* As1 Sb1 (#186): r²SCAN+D4 calculated band gap 0.00 eV; vs observed: As1 Sb1 (R3m): band gap = 0 eV (metallic, no gap)
* C3 Li2 N6 Si1 (#167): r²SCANh calculated band gap 4.58 eV
* Fe6 Ge1 Sb4 Ta5 (#160): r2SCAN calculated band gap 0.00 eV
* Be2NiO3 (P42/mmc): HSEsol calculated band gap 3.17 eV